Computed values

WCrSi2C4 (P3m1) by r2SCAN meta-GGA (remark: without LO-TO splitting) → top optical phonon 814 cm-1
L12 HfPt3 (Pm-3m), -0.75% biaxial strain in the (001) plane by DFT (PBEsol) → volume 15.7 Å³/atom; vs measured: unstrained HfPt3 (P63/mmc): volume = 15.83 Å³/atom (diffraction)
Zr2AgAl (P4/mmm), +1% uniaxial strain along [110] by HSE06 hybrid DFT → volume 19.5 Å³/atom
NiPtAl2 (Fm-3m) by DFT (PBEsol) → elastic constant C44 101.9 GPa, Drude plasma energy (mean over directions) 7.287 eV, resistivity times mean free path, ρλ (mean over directions) 7.892 10⁻¹⁶ Ω m², Poisson's ratio (Hill average) 0.382
LiNbO3-type ZnSnO3 (R3c), +1% biaxial strain in the (11-20) plane by DFT (PBEsol) → lowest optical phonon at the zone centre (negative if imaginary) 104.5 cm⁻¹
Cd2SnSiAsSb3 (P1) by DFT (PBEsol) → volume 30.3 Å³/atom
ScSe (P63/mmc) by WC → density of states within about 0.4 eV of the Fermi level 0.717 states/eV per atom
Fr2MoOI5 (I4mm), -4.5% uniaxial strain along [110] by LAK (remark: not the ground state) → largest spin moment on one atom 0.898 μB